Simulation summary

formula & symmetry & system & theory & remark & result & measured \\
\hline
Ti-Sn compound Ti$_{3}$Sn & Pm-3m, #221 & uniaxial [001] strain of -1.5% & PBEsol & - & calculated energy band gap 0.00 eV & - \\
Ge$_{4}$Se$_{3}$Te & Pm, #6 & - & LDA & doubtful: it relaxed to a cell whose proportions differ from the given one's by over 8% & volume 22.6 Å³ per atom & - \\
fcc magnesium & - & - & PET-OMAD-S (machine-learned potential) & - & bulk modulus B 41 GPa & Mg (hcp, P63/mmc): bulk modulus 35 GPa (298 K) \\
Ba2CuTlO5 & P4/mmm & +1% biaxial strain in the (001) plane & MACE-MPA-0 (machine-learned potential) & - & E$_{strain}$ 1.488 meV per atom; mean in-plane stress σ$_{∥}$ (positive = tensile) 1.458 GPa & - \\
HgZnSSe & P3m1, #156 & - & PBE+U & without LO-TO splitting & highest phonon wavenumber at q = 0 (without LO–TO splitting) 257 cm^-1 & - \\
Pd$_{4}$SiGe$_{3}$ & Pm, #6 & - & PET-OMat-S (machine-learned potential) & - & lowest Γ-point phonon frequency excluding acoustic modes (imaginary reported as negative) 83.90 cm^-1 & - \\
Ag-In compound AgIn & C2/m, #12 & - & PBEsol & without LO-TO splitting & highest phonon wavenumber at q = 0 (without LO–TO splitting) 161 cm^-1 & - \\
WMoSe$_{4}$ (tungsten molybdenum selenide) & Pmmn, #59 & uniaxial [010] strain of +1% & LDA & - & calculated direct gap E$_{g}$,dir 1.043 eV & unstrained WMoSe4 (alloy, P63/mmc): smallest direct gap 1.56 eV (optical absorption at room temperature) \\
SiO$_{2}$ (silica) & C222$_{1}$, #20 & -1% equibiaxial strain in (001) & BKS (force field) & - & volume 14.5 Å³ per atom & unstrained SiO2 (C2221): volume 15.08 Å³/atom (diffraction) \\
In$_{3}$P$_{2}$As & Cm, #8 & - & MACE-MPA-0 (machine-learned potential) & - & formation energy per atom -0.24 eV atom⁻¹ & - \\
Li$_{2}$TaNbO$_{6}$ (lithium tantalum niobium oxide) & R3, #146 & - & PBEsol & - & reciprocal of the direction-averaged inverse hole effective mass 2.041 m_e & - \\
NaAsF$_{6}$ (sodium hexafluoroarsenate) & Fm-3m, #225 & - & PBEsol & doubtful & average nearest-neighbor distance ⟨d$_{NN}$⟩ 1.823 Å; lattice parameter a 8.090 Å & - \\
Li$_{5}$GaN$_{2}$Te & P4/mmm, #123 & - & HSE06 & - & calculated direct gap E$_{g}$,dir 1.360 eV & - \\
CuInSn$_{2}$O$_{6}$ (copper indium tin oxide) & Amm2, #38 & - & r2SCAN & - & formation energy per atom -1.24 eV atom⁻¹ & - \\
In3NP2 & P3m1 & - & r2SCAN & - & lowest Γ-point phonon frequency excluding acoustic modes (imaginary reported as negative) 46.84 cm^-1 & - \\
cubic diamond (carbon) & - & (001) plane strained biaxially by +1%, remaining dimensions unchanged & LDA & - & calculated direct gap E$_{g}$,dir 5.295 eV & unstrained C (diamond, Fd-3m): smallest direct gap 7.3 eV (298 K) \\
Bi$_{2}$Sc$_{2}$Se$_{3}$Te$_{3}$ & Cm, #8 & under 1.5 GPa & HSE06 & - & calculated direct gap E$_{g}$,dir 0.587 eV & - \\
HfTiO$_{4}$ (hafnium titanate) & P-42$_{1}$m, #113 & - & PBEsol & - & formation energy per atom -3.37 eV atom⁻¹ & HfTiO4 (orthorhombic alpha-PbO2 type, disordered, Pbcn): formation enthalpy -2034 kJ/mol (powder, 298 K, oxide-melt solution calorimetry with tabulated oxide enthalpies) \\
MgZnO2 & R-3m & +2% biaxial strain in the (0001) plane & PBEsol & - & lattice parameter a 3.067 Å; length of lattice vector c 14.43 Å; density ρ 5.154 g/cm3; average nearest-neighbor distance ⟨d$_{NN}$⟩ 2.134 Å; shortest Mg nearest-neighbour distance 2.127 Å; longest center-to-vertex distance in the Mg coordination polyhedron 2.127 Å & - \\
NbWS2Se2 & P3m1 & - & r²SCAN+rVV10 & doubtful: it includes the strain energy of another functional's geometry & formation energy per atom -0.91 eV atom⁻¹ & - \\
ZrNF (zirconium nitride fluoride) & F-43m, #216 & - & HSE06 & - & calculated direct gap E$_{g}$,dir 5.301 eV & - \\
TaNbP2 & Pc & - & PBEsol & - & volume 15.5 Å³ per atom & - \\
BaCaNb$_{2}$O$_{6}$ (barium calcium niobium oxide) & P4/mmm, #123 & uniaxial [100] strain of +0.75% & PET-MAD-S 1.6 (machine-learned potential) & - & volume 13.3 Å³ per atom & - \\
Ag & R-3m & - & PBEsol & - & average DOS within approximately ±0.2 eV of the Fermi level 0.277 states/eV per atom; average Fermi velocity 13.01 10⁵ m/s & - \\